First-principles data

According to DFT-HSE06, LuZnPO (space group #166) has a theoretical direct band gap of 1.85 eV.
At the DFT-r2SCAN level, a (001)-oriented Bi$_3$InTa$_4$O$_{16}$ surface (space group #3) shows a γ$_{surf}$ of 0.93 J/m².
According to DFT-r2SCAN, Sc$_2$HfN (space group #194) has a root mean square Fermi velocity of 2.03 10⁵ m/s, a ħω_p,a of 2.33 eV, an unscreened plasma frequency along b of 2.33 eV and an intraband plasma frequency for c-axis polarisation of 1.75 eV.
At the r2SCAN+D4 level, Ta$_2$SbS$_{10}$ (space group #18) shows a shear elastic modulus of 7 GPa and an elastic modulus of 18 GPa.
According to DFT-r2SCAN, Ba3SrMg4F16 (space group Cm) has an E$_{form}$ of -4.01 eV per atom.
At the Boltzmann equation in r2SCAN level, RuIn$_3$ (space group #136) shows a relative coherence contribution to the lattice thermal conductivity at 300 K (BTE, r2SCAN) of 5.38 %, a ratio of maximum to minimum directional lattice thermal conductivity at 300 K from the Boltzmann transport equation with the r2SCAN functional of 1.20, a lowest directional κ$_L$ at 300 K (r2SCAN, phonon BTE) of 3.33 W m⁻¹ K⁻¹, a ⟨Γ/ω⟩ (phonon BTE, r2SCAN, 300 K) of 1.19 % and a r2SCAN direction-averaged lattice thermal conductivity κ$_L$ at 300 K of 3.77 W m⁻¹ K⁻¹. Experimentally, it has a thermal conductivity of 2 W/(m K) (polycrystal, 290 K, steady state).
According to r2SCAN, for the best-conducting or the mean polarisation, CaNi$_2$Cu$_3$ (space group #65) has a lowest plasmon energy for the most conductive or the average polarisation of 7.63 eV.
According to DFT-r2SCAN, InSbSe4 (space group P2/m) (remark: without scattering by electrons) has a lattice thermal conductivity along the a axis at 300 K from the Boltzmann transport equation with r2SCAN of 5.55 W m⁻¹ K⁻¹, a κ$_L$ along b at 300 K (r2SCAN, phonon BTE) of 6.73 W m⁻¹ K⁻¹, a lattice contribution to the c-axis thermal conductivity at 300 K from Boltzmann transport theory at the r2SCAN level of 0.62 W m⁻¹ K⁻¹, a r2SCAN-BTE orientationally averaged lattice thermal conductivity at 300 K in the isotopically pure limit of 4.33 W m⁻¹ K⁻¹ and a largest principal value of the lattice thermal conductivity tensor at 300 K from r²SCAN with van der Waals interactions of 6.7 W m⁻¹ K⁻¹.
According to DFT-HSE06, Be$_2$GeSiP$_4$ (space group #82) has an E$_{form}$ of -0.40 eV per atom.
At the DFT-r2SCAN level, spinel MnFe2O4 (space group Fd-3m) shows a mass per unit volume of 5.06 g/cm^3, a decomposition energy ΔE$_d$ (compound minus competing phases) of 1 meV/atom and an energy of cohesion of 5.21 eV per atom. Measurements on it find a density of 4.87 g/cm³ (spinel, X-ray density).
At the PBEsol, with HSE06's band energies level, CuZn2GaS4 (space group I-42m) shows a product of the electron mobility and the 3/2 power of the relative DOS effective mass of 52 cm²/Vs and a μ$_e$ along c of 560 cm²/Vs.
At the harmonic phonons (r2SCAN+U, with PBEsol+U's Born charges) level, CuNiMnO$_4$ (space group #91) shows a r2SCAN+U frequency of the lowest zone-center optical mode (imaginary reported as negative) of 65 cm^-1, a r2SCAN+U maximum zone-center phonon frequency without the nonanalytic correction of 681 cm^-1, a lowest phonon frequency at cell-doubling wave vectors (r2SCAN+U, negative if imaginary) of 65 cm^-1, a lowest phonon frequency ω$_{min}$ in r2SCAN+U (negative if imaginary, otherwise set to 0) of 0 cm^-1, an upper limit of the r²SCAN+U phonon spectrum of 690 cm^-1 and a ⟨ω$_{ph}$⟩ (r2SCAN+U) of 372 cm^-1.